Pt(111)–MoB(110) interface | r2SCAN+rVV10 (remark: this method failed its lab check) | contact angle: 30 degrees
hexagonal MgS (No. 186) | r2SCAN | Mg RMS displacement per axis at 298 K: 0.111 angstrom | S RMS displacement per axis at 298 K: 0.105 angstrom
Ca3Al3NbSi2O14 (P321), Ti on Al's site | r2SCAN with HSE06 band edges | (0/−) acceptor level below the conduction band: 0.62 eV
CaAuGa2Al (Imm2) | r2SCAN | unsigned quadrupole coupling constant (QCC) of Au: 243 MHz | position of the highest-frequency peak in the gold NQR spectrum: 122 MHz
tetragonal MnTiW2 (No. 129) | r2SCAN | hull distance: 95 meV per atom
Bi2Se3 on WSe2 | r2SCAN+rVV10 (remark: unreliable, as it has next to no gap) | interface dipole energy: 0.079 eV
tetragonal AsCr2O6 (No. 136) | HSE06 | maximum absolute local magnetic moment on Cr (atomic-sphere integration): 2.49 Bohr magnetons
hexagonal AuLaPd (No. 189) | r2SCAN | unsigned quadrupole coupling constant (QCC) of Au: 193 MHz | position of the highest-frequency peak in the gold NQR spectrum: 109 MHz
trigonal Ba3IrO9Tb2 (No. 164), recoil-free γ-ray resonance absorption by iridium-193 | r2SCAN | nuclear quadrupole splitting of Ir: 0.22 mm/s | electric field gradient Vzz at Ir: 1.40 ×10²¹ V/m² | iridium electric field gradient (EFG) asymmetry parameter: 0.22
beta-BrNZr, Nb dopant on a Zr site | r2SCAN+rVV10 with HSE06 band edges (remark: further charges may be stable) | (+/0) donor level above the valence band: 2.27 eV | (+/0) donor level below the conduction band: 0.10 eV
tetragonal SrY (No. 129) | r2SCAN | electric field gradient Vzz at Sr: -3.05 ×10²¹ V/m² | unsigned quadrupole coupling constant (QCC) of Sr: 22.5 MHz | position of the highest-frequency peak in the strontium NQR spectrum: 3.75 MHz | electric field gradient Vzz at Y: 5.11 ×10²¹ V/m²
monoclinic LaMnN2 (No. 5) | r2SCAN | largest local spin moment inside an integration sphere: 3.07 Bohr magnetons
orthorhombic Au2IrLa5N (No. 36) | r2SCAN | electric field gradient Vzz at Ir: -6.92 ×10²¹ V/m² | iridium electric field gradient (EFG) asymmetry parameter: 0.26 | unsigned quadrupole coupling constant (QCC) of Ir: 136 MHz | position of the highest-frequency peak in the iridium NQR spectrum: 69.0 MHz
orthorhombic CsNa3P4O12·4H2O (No. 44), holes in the valence band | HSE06 + spin-orbit coupling (remark: The holes are so heavy that they may hop rather than move in bands, which the calculation assumes) | 600 K Seebeck coefficient when doped to 1e+18 carriers per cubic centimeter: 786 μV K⁻¹ | 600 K Seebeck coefficient when doped to 1e+19 carriers per cubic centimeter: 587 μV K⁻¹ | 600 K Seebeck coefficient when doped to 1e+20 carriers per cubic centimeter: 388 μV K⁻¹ | 600 K Seebeck coefficient when doped to 1e+21 carriers per cubic centimeter: 184 μV K⁻¹
rutile O2Ti, interstitial Ar atom | r2SCAN with HSE06 band edges (remark: further charges may be stable) | (2+/0) transition level above the valence band: 1.88 eV | (2+/0) transition level below the conduction band: 1.50 eV
monoclinic AuBrCs3I (No. 11), recoil-free γ-ray resonance absorption by gold-197 | r2SCAN+rVV10 | nuclear quadrupole splitting of Au: 2.81 mm/s | electric field gradient Vzz at Au: 23.1 ×10²¹ V/m² | gold electric field gradient (EFG) asymmetry parameter: 0.97
monoclinic AgAlO8Se2 (No. 12) | GW (G₀W₀@r2SCAN) | theoretical band-gap energy: 5.40 eV
trigonal F6InMoPb (No. 163) | r2SCAN + spin-orbit coupling | Mo orbital moment for magnetization along the c axis: -0.084 Bohr magnetons | Mo orbital magnetic moment (spin quantization axis along [1 −1 0]): -0.075 Bohr magnetons
tetragonal ordered Sr0.8Ca0.2O (No. 87), N dopant on an O site, site multiplicity 2, Wyckoff letter b, coordinates 0, 0, 0.5 | HSE06 | (0/−) acceptor level above the valence band: 2.56 eV | (0/−) acceptor level below the conduction band: 2.32 eV
cubic Cu3OTi3 (No. 227) | r2SCAN | real part ε1 of the complex permittivity for 633 nm light: -1.9
La2ZnN2 (I4/mmm) | r2SCAN | luminous transmittance of a 10 nm thick film: 49 %
AgRhIO6 (P-31c) | HSE06 | maximum absolute local magnetic moment on Rh (atomic-sphere integration): 0.48 Bohr magnetons | maximum absolute local magnetic moment on Ag (atomic-sphere integration): 0.13 Bohr magnetons
monoclinic Au3Ca6Zn (No. 11) | r2SCAN | zinc electric field gradient (EFG) asymmetry parameter: 0.13
MgCd4S5 (R3m), interstitial Cd, in the growth that favours it most | r2SCAN+rVV10 with HSE06 band edges (remark: further charges may be stable) | defect formation energy E^f for a mid-gap Fermi level: 0.61 eV
Cs2KNp2O7 (P21) | r2SCAN | E_f: -2.80 eV atom⁻¹
Ni2Rh3Ir (P4/mmm), 193Ir Mössbauer spectrum | r2SCAN | nuclear quadrupole splitting of Ir: -0.05 mm/s
Cu2GaAlSe4 (I-42m) | GW (G₀W₀@r2SCAN) | theoretical band-gap energy: 1.45 eV; vs measured: CuAl0.5Ga0.5Se2 (alloy): band gap = 2.21 eV (single crystal, 10 K, from A exciton series, wavelength-modulated reflectivity)
BC8 Si, temp. 300 K | r2SCAN (remark: metallic, and in good metals electrons carry most of the heat; the lattice part leaves out scattering by electrons, so may be too high) | lattice thermal conductivity κL: 35 W m⁻¹ K⁻¹ | phononic thermal diffusivity: 19 mm²/s; vs measured: thermal conductivity = 20 W/(m K) (polycrystal, 300 K, measured total)
orthorhombic LiO4Rb2V (No. 36), temp. 300 K | r2SCAN | a-axis lattice thermal conductivity of a single 100 nm grain: 1.2 W m⁻¹ K⁻¹ | b-axis lattice thermal conductivity of a single 100 nm grain: 0.65 W m⁻¹ K⁻¹
Bi0.2As1.8Te3 (R-3m), random alloy | HSE06 | theoretical band-gap energy: 0.78 eV
cubic Cl6Cs2MnPb (No. 225) | r2SCAN + spin-orbit coupling | Mn orbital magnetic moment (spin quantization axis along [1 1 −1]): 0.007 Bohr magnetons | Mn orbital magnetic moment (spin quantization axis along [1 −1 0]): 0.007 Bohr magnetons
hexagonal Al3IrNi2Sc3 (No. 189) | r2SCAN | electric field gradient Vzz at Ir: 5.46 ×10²¹ V/m² | iridium electric field gradient (EFG) asymmetry parameter: 0.00 | unsigned quadrupole coupling constant (QCC) of Ir: 108 MHz | position of the highest-frequency peak in the iridium NQR spectrum: 53.8 MHz